In experiments on W0.5Mo0.5S2 (R3m), the optical gap is 1.87 eV (nanostructure, 1 layer, 295 K, reflectance contrast). According to r2SCAN meta-GGA, the Oᵢ (q = 0) defect in rhombohedral ordered W₀.₅Mo₀.₅S₂ (R3m) (24 atoms per supercell) has a calculated widest gap near the Fermi level of 0.627 eV and a calculated gap between filled and empty levels of 0.627 eV. At the DFT (PBEsol) level, a film, in (110) orientation, of MgAu (slab thickness of about 9 Å) shows a density of states within about 0.2 eV of the Fermi level of 0.369 states/eV per atom.